Computed values

We ran HLE17 on Bi2 O9 Sr3 Zn1 [No. 164] and found that its DOS within ~0.4 eV of EF is 0.406 states/eV per atom.
We ran rVV10 on C3H5I5NNb [No. 33] and found that its ΔEf is -0.4 eV/atom.
We ran r2SCAN on La2 O2 Zr1 [No. 139] and found that its ΔEf is -1.9 eV/atom.
When Ga3Al2N4P [R3m] (at 6 GPa) is calculated with r2SCAN, the DOS within ~0.2 eV of EF is 0.063 states/eV per atom.
When Ga1 Sr3 [No. 123] is calculated with PET-OMat-S (machine-learned potential), the B0 is 16 GPa.
We ran r2SCAN on Ca2Co2SiN [Immm] (-1% biaxial strain in the (010) plane) and found that its atomic volume is 16 Å³/atom.
We ran PET-OMAD-S (machine-learned potential) on Hg1 Ir3 V2 [No. 123] (remark: without LO-TO splitting) and found that its ω_max(Γ) is 286 cm-1.
We ran PET-OMat-S (machine-learned potential) on Ir1 O2 [No. 205] (P = 10 GPa) and found that its atomic volume is 10 Å³/atom. Experimentally, Ir1 O2 (P42/mnm) at ambient pressure has a volume of 10.68 Å³/atom (diffraction).